First-principles data

ScInGa2Se6 in P-3m1 was studied in revTPSS (remark: doubtful), where its electronic DOS in a window of about ±0.2 eV centered on the Fermi energy equals 0.303 states/eV per atom.
When LiCO2 (P21/c) is measured, a = 3.4 Å (diffraction, on the paper's own axes). LiCO2 in P21/c was studied in GGA-PBEsol, where its lattice constant a equals 3.203 angstrom, its cell length b equals 4.798 angstrom, its unit cell dimension c equals 9.749 angstrom, its ρ equals 2.269 g/cm^3, its mean nearest-neighbor separation equals 1.448 angstrom and its conventional unit cell angle β equals 95.29 deg.
orthorhombic IrCo<sub>2</sub>Ni in Pmm2, orthorhombic was studied in r²SCAN, where its calculated band gap E<sub>g</sub> equals 0.00 eV.
orthorhombic NbWMo<sub>2</sub>S<sub>8</sub> in Pmm2, orthorhombic was studied in LDA, where its electronic DOS in a window of about ±0.4 eV centered on the Fermi energy equals 0.293 states/eV per atom.
Within GGA-PBEsol, Al4PAs3 in Pmm2 (-1.6% biaxial strain in the (001) plane) is found to have an electron band mass of 0.30 mₑ.
Within GGA-PBE, V9GaGeSi in Pmm2 is found to have a magnetic moment per atom of 0.10 μB/atom.
Within LDA, monoclinic GaAsP<sub>2</sub>Se<sub>6</sub> in P2<sub>1</sub>, monoclinic is found to have a calculated minimum vertical band gap of 0.511 eV.
Within PET-OMAD-S (machine-learned potential), tetragonal Pb<sub>2</sub>ZrNbO<sub>6</sub> in P4/mmm, tetragonal (+3% uniaxial strain along [001]) is found to have an E(ε) − E(0) of 9.423 meV atom⁻¹ and a uniaxial normal stress (compression negative) of 6.984 GPa.
In experiments on unstrained La3NbO7 (Cmcm), the volume is 15.01 Å³/atom (diffraction). La3NbO7 in Cmcm (-3.6% biaxial strain in the (001) plane) was studied in PET-OMat-S (machine-learned potential), where its mean atomic volume equals 14.6 A^3/atom.
Within r²SCAN, tetragonal SnS<sub>2</sub> in I-42d, tetragonal is found to have a mean atomic volume of 28.8 A^3/atom.
monoclinic ordered Zr<sub>0.5</sub>Ti<sub>0.5</sub>O<sub>2</sub> in Pc, monoclinic (on the lattice of HfZrO4) was studied in PBEsol+U (remark: doubtful), where its direction-averaged hole mass m<sub>h</sub> (harmonic mean) equals 2.540 mₑ.
Within GGA-PBE, orthorhombic ordered Ba<sub>0.5</sub>Ca<sub>0.5</sub>TiO<sub>3</sub> in Amm2, orthorhombic (-1% biaxial strain in the (001) plane) is found to have a lattice constant a of 7.764 angstrom, a cell length b of 5.577 angstrom, a unit cell dimension c of 5.749 angstrom, a ρ of 4.924 g/cm^3, a mean nearest-neighbor separation of 2.022 angstrom and a minimum first-shell distance around Ba of 2.779 angstrom.